First-principles data

Crystal, Symmetry, Case, Method, Remark, Result, measured
LaLuTaNbO8, No. 3, -, r²SCAN, -, volume per atom 12.9 Å³ per atom, -
Li4SrSe2Br2, No. 123, +1.5% uniaxial strain parallel to [110], PET-OMAD-S (machine-learned potential), -, volume per atom 25.1 Å³ per atom, -
ordered AlP0.2As0.8, No. 160, (0001) plane strained biaxially by +1%, PBE, -, volume per atom 23.3 Å³ per atom, -
YSc6InN8 (yttrium scandium indium nitride), No. 12, at a pressure of 12 GPa, PBE, -, hole effective mass mh* harmonically averaged over directions 0.387 m_0, -
Cd2AgIn intermetallic, No. 216, -, vdW-DF-C09, -, volume per atom 20.4 Å³ per atom, -
TaWS2Se2, No. 156, (0001) plane strained biaxially by +1%, PBE+D3(BJ), -, lattice strain perpendicular to the (0001) planes -0.257 %, -
Nb5Ni4As4 (niobium nickel arsenide), No. 87, -, PBE, -, net spin moment 0.00 Bohr magnetons per atom, -
ScYAl2O6, P4/mmm, -, r²SCAN, -, calculated minimum direct band gap 2.955 eV, -
alpha-quartz SiO2, -, -, PBE+D3(BJ), -, Hill-averaged shear modulus GH 43.87 GPa; Young's modulus E in the Hill approximation 101.8 GPa; elastic modulus C11 90.65 GPa; elastic modulus C12 22.30 GPa; elastic modulus C13 26.00 GPa, "shear modulus = 44.3 GPa (295 K, Voigt-Reuss-Hill average of measured elastic constants), Young's modulus = 76 GPa (quartz, single crystal, whisker, along whisker axis), C11 = 85.1 GPa (α-quartz, single crystal), C12 = 6.7 GPa (α (trigonal), single crystal, 298 K), C13 = 11.9 GPa (experiment quoted from Kushibiki et al.)"
hexagonal InGaO3, -, at a pressure of 3 GPa, PBEsol, -, static dielectric constant ε0 12.2, -
YAlO3 (yttrium aluminum oxide), No. 167, -, PBEsol, -, density ρ 5.394 g/cm3; average nearest-neighbour interatomic distance 1.959 Å; unit-cell edge length a 5.265 Å; c-axis lattice parameter 12.61 Å; Y-site bond length averaged over the 6 nearest neighbours 2.424 Å, "YAlO3 (perovskite, Pnma): density = 5.35 g/cm³ (from unit-cell volume)"
Eu2ZrTiO6, P4/mmm, -, PBEsol, -, volume per atom 12.9 Å³ per atom, -
cubic SrVO3, -, (110)-layered antiferromagnetic order, PBE, doubtful, net spin moment 0.00 Bohr magnetons per atom, -
Bi2Sb2Se3Te3, No. 8, -2% uniaxial strain parallel to [010], PBE+D3(BJ), -, unit-cell edge length a 19.75 Å; b-axis lattice constant 4.126 Å; c-axis lattice parameter 7.332 Å; density ρ 7.168 g/cm3; average nearest-neighbour interatomic distance 2.917 Å; smallest first-neighbour distance of selenium 2.797 Å, -
Pb2ZrSnO6, P4/mmm, -, PBE, -, density ρ 8.335 g/cm3; average nearest-neighbour interatomic distance 2.242 Å; unit-cell edge length a 5.859 Å; c-axis lattice parameter 4.181 Å; Sn-site bond length averaged over the 6 nearest neighbours 2.069 Å, -
ZnHgSeTe, No. 160, (10-10) plane strained biaxially by -1.5%, Stillinger-Weber (force field), -, strain energy Es 3.236 meV per atom; average in-plane stress (tensile positive) -1.274 GPa, -
GaTe (gallium telluride), -, "two-dimensional crystal, same cell size and shape as GaSe", PBE, -, ionization energy 4.46 eV, -
TiMoAl6 intermetallic, No. 123, "+2% [001] uniaxial strain, lateral dimensions fixed", LDA, -, DOS at EF 0.393 states/eV per atom; uniaxial stress σ (positive in tension) 5.230 GPa, -
GeTe, -, two-dimensional crystal, PBEsol, -, ionization energy 4.11 eV, -
PtMn2 intermetallic, No. 71, same cell size and shape as PtNi2, PBE, -, average nearest-neighbour interatomic distance 2.531 Å; Mn-site bond length averaged over the 12 nearest neighbours 2.608 Å, -
WPt3, I4/mmm, "-2.25% biaxial strain in the (001) plane, other dimensions held", PBE, -, average nearest-neighbour interatomic distance 2.709 Å; smallest first-neighbour distance of tungsten 2.709 Å; largest W–ligand distance in the first coordination shell 2.783 Å, -
ordered GaP0.5As0.5, No. 31, (001) plane strained biaxially by +2%, PBEsol, -, volume per atom 21.8 Å³ per atom, -
CdHgZn2S4 (cadmium mercury zinc sulfide), No. 156, -, SevenNet-0 (machine-learned potential), -, volume per atom 23.3 Å³ per atom, -
Ni4Al2BiSb (nickel aluminum bismuth antimonide), No. 6, -1% uniaxial strain parallel to [001], PET-OMat-S (machine-learned potential), -, volume per atom 15.3 Å³ per atom, -
LaYAl2O6 (lanthanum yttrium aluminum oxide), No. 121, -1.5% uniaxial strain parallel to [001], PBE, -, calculated band gap Eg 3.75 eV, -
Mg4As2BrCl, No. 10, -, PBE, doubtful, hole effective mass mh* harmonically averaged over directions 0.254 m_0, -
Co3NiAl4, R3, "-1.5% uniaxial strain along [11-20], other dimensions held", PBE, -, DOS within ~0.2 eV of EF 0.753 states/eV per atom; strain energy Es 2.301 meV per atom; uniaxial stress σ (positive in tension) -3.932 GPa, -
TaNbCN, No. 8, at a pressure of 1.5 GPa, PBE, -, unit-cell edge length a 7.731 Å; b-axis lattice constant 3.000 Å; c-axis lattice parameter 5.195 Å; density ρ 11.13 g/cm3; average nearest-neighbour interatomic distance 2.229 Å; smallest first-neighbour distance of niobium 2.231 Å, -
MgHgIn4S8 (magnesium mercury indium sulfide), No. 216, -, PBEsol, -, electron band mass 0.10 m_0, -
MnCo3PbGa3 intermetallic, No. 146, -, r2SCAN+rVV10, doubtful, DOS within ~0.2 eV of EF 0.385 states/eV per atom; spin polarisation of the electronic states near the Fermi level -48.60 %, -
8H-SiC, -, "biaxially strained by +3% in the (0001) plane, cell otherwise fixed", PBEsol, without LO-TO splitting, top zone-centre optical mode 906 cm^-1, "unstrained SiC (3-layer polytype, F-43m): highest zone-centre phonon = 795 cm⁻¹ (Raman)"
Ga2AlAs3 (gallium aluminum arsenide), No. 44, (001) plane strained biaxially by +0.75%, r²SCAN, -, volume per atom 23.0 Å³ per atom, -